1. Hf2ZrSnO8 (#47), V_O^{×} center (next to 3 Hf), 24-atom host supercell: vdW-DF computed largest energy gap near the Fermi level 2.255 eV, computed occupied-unoccupied gap 0.000 eV
2. ordered W0.5Mo0.5S2 (#187), Mo_W^{×} center, 24-atom host supercell: GGA-PBE computed largest energy gap near the Fermi level 0.782 eV, computed occupied-unoccupied gap 0.782 eV; vs observed: undoped W0.5Mo0.5S2 (alloy, P63/mmc): band gap = 1.4 eV (photoluminescence at ambient conditions)
3. Ca2Pt3O8 (#166), V_O^{×} center (4-fold site), 26-atom host supercell: GGA-PBE computed largest energy gap near the Fermi level 0.998 eV, computed occupied-unoccupied gap 0.998 eV
4. demicheleite-(Br) (BiSBr): PBE+D3 computed largest energy gap near the Fermi level 1.887 eV, computed occupied-unoccupied gap 1.887 eV; vs observed: band gap = 1.95 eV (experimental value quoted from Springer Materials)
5. YSc3Al2N6 (#156), V_Sc^{×} center (site 2 of 3), 48-atom host supercell: GGA-PBE (remark: doubtful: the moment doesn't fit the electron count, so bands are partly filled on this k-mesh) computed largest energy gap near the Fermi level 0.428 eV, computed occupied-unoccupied gap 0.000 eV
6. ordered GeS0.5Se1.5 (#5), Br_Se center (site 1 of 2), 1-in-18 doping, with +2% equibiaxial strain parallel to (100), a {001} plane of the underlying tetragonal lattice: HSE06@PBE computed largest energy gap near the Fermi level 1.315 eV, computed occupied-unoccupied gap 0.540 eV, total magnetization of the cell 1.001 Bohr magnetons, maximum site-projected spin moment 0.075 Bohr magnetons
7. ordered In0.4Ga0.4Al0.2As (#160): HSE computed largest energy gap near the Fermi level 0.580 eV, computed occupied-unoccupied gap 0.580 eV
8. ordered GaSe0.75S0.25, Se_Ga^{×} center (site 4 of 4) in a sheet, 32-atom host supercell: GGA-PBEsol computed largest energy gap near the Fermi level 0.698 eV, computed occupied-unoccupied gap 0.240 eV
9. CuAu-I-type GaAs0.5Sb0.5, Te_Sb center, 1 out of 8: r²SCAN computed largest energy gap near the Fermi level 0.212 eV, computed occupied-unoccupied gap 0.000 eV; vs observed: undoped GaAs0.5Sb0.5 (alloy, F-43m): band gap = 0.81 eV
10. SnSiO4 (I-4), Bi substituting for Si, 1 in 5: GGA-PBE computed largest energy gap near the Fermi level 1.847 eV, computed occupied-unoccupied gap 0.300 eV
11. ordered Sn0.5Si0.5C (#156), V_Sn^{×} center (site 2 of 3), 36-atom host supercell: HSE (remark: doubtful: the moment doesn't fit the electron count, so bands are partly filled on this k-mesh) computed largest energy gap near the Fermi level 0.614 eV, computed occupied-unoccupied gap 0.000 eV, total magnetization of the cell 1.127 Bohr magnetons, maximum site-projected spin moment 0.392 Bohr magnetons
12. ordered Sn0.5Ge2Si0.5N4 (#12), C_N center (next to 3 Ge and 1 Si), dopant: C, 6.25%: PBE0 (remark: doubtful: the k-mesh, or the interpolation on it, may be too coarse) computed largest energy gap near the Fermi level 1.149 eV, computed occupied-unoccupied gap 0.000 eV